Computed values

[r2SCAN+rVV10] AcO (space group P-3m1, trigonal): bulk modulus = 62 GPa
[r2SCAN] B3As2P (space group Cc): calculated electronic band gap = 1.34 eV
[HSE06] SrLa2O4 (space group P3m1, trigonal): calculated electronic band gap = 4.93 eV
[r2SCANh] Ag8CuMg15Ga7TiS32 (space group P1): calculated Eg^SOC = 1.94 eV, D_calc = 3.37 g/cm³, energy above the convex hull of competing phases = 22 meV per atom
[r2SCAN+rVV10, with faces that a learned potential relaxed and DFT didn't] indium oxide (In2O3) (space group Pbcn, orthorhombic): nanoparticle formation energy ΔEf at a size of 5 nm, using slab models relaxed only with a machine-learned interatomic potential = -1.728 eV atom⁻¹
[r2SCAN+rVV10] Mg3Se2S (space group Immm, orthorhombic): net magnetic moment μ = 0.00 μB/atom
[r2SCAN] HfZr3O8 (space group P-42m), (001) surface: specific surface energy = 1.42 J m⁻²
[r2SCAN] Ti2HgN (space group P-3m1, trigonal): volume = 14.4 A^3/atom
[MS2] SrO2 (space group I4/mmm): net magnetic moment μ = 0.00 μB/atom
[the study of doping limits (r2SCAN, against HSE06's band edges)] hexagonal InGaO3: lowest Fermi level attainable by p-type doping, referenced to the VBM = 1.22 eV, n-type dopability limit below the conduction-band minimum (CBM) = -1.59 eV
[r2SCAN] NiPt2Cu (space group R-3m, rhombohedral): bulk modulus = 219 GPa
[r2SCAN] Pt5Sn2(102) slab (space group P4/mmm, tetragonal) (remark: perhaps lowered by a distortion): specific surface energy = 1.51 J m⁻²
[a search for hops corrected in HSE06 (with a learned potential, which alone relaxed some or all structures)] AcCuO3 (space group Pm-3m, cubic), ion: O, by: vacancy, directions: 3: O vacancy migration barrier for 3D diffusion (HSE06) = 0.86 eV
[RPBE] CoGa3(010) slab (space group Cmmm, orthorhombic) (remark: on (010), nearest to Ga): final-state energy EFS for CH4 dissociation (adjacent fragments, RPBE) = 0.69 eV
[r2SCAN] SrPd2As2(104) slab (space group I4/mmm, tetragonal): specific surface energy = 0.70 J m⁻²
[r2SCAN] Cd4SeS3 (space group Pmn21, orthorhombic): D_calc = 4.95 g/cm³, energy above the convex hull of competing phases = 2 meV per atom, atomisation energy per atom = 2.76 eV atom⁻¹
[r2SCAN+rVV10] SrCdPF(103) slab (space group P4/nmm, tetragonal): specific surface energy = 0.86 J m⁻²
[r2SCAN+rVV10] NaInTe2 (space group I-42d, tetragonal): D_calc = 4.39 g/cm³, energy above the convex hull of competing phases = 23 meV per atom, atomisation energy per atom = 2.90 eV atom⁻¹
[r2SCAN] FeCo2Pt3 (space group Cmmm, orthorhombic): volume = 13.6 A^3/atom
[r2SCAN] roquesite (copper indium sulfide): calculated smallest direct gap = 0.36 eV; vs measured: band gap = 1.5 eV (optical absorption and thermoreflectance)
[r2SCAN+rVV10] Th3P4-type Th3As4, face: (3 1 0): (310) surface energy (lowest-energy termination) = 1.30 J m⁻²
[r2SCAN] Mg3CdO4 (space group I4/mmm), (100) surface: specific surface energy = 0.81 J m⁻²
[r2SCAN] sodium lanthanum titanate (NaLaTi2O6) (space group R3, rhombohedral): D_calc = 5.08 g/cm³, atomisation energy per atom = 6.46 eV atom⁻¹
[r2SCAN+U ΔSCF, scaled to measurement] Ba2Sr3Ca(BO3)4 (space group P2/m, monoclinic): estimated lowest 4f→5d absorption energy of Ce³⁺ = 2.94 eV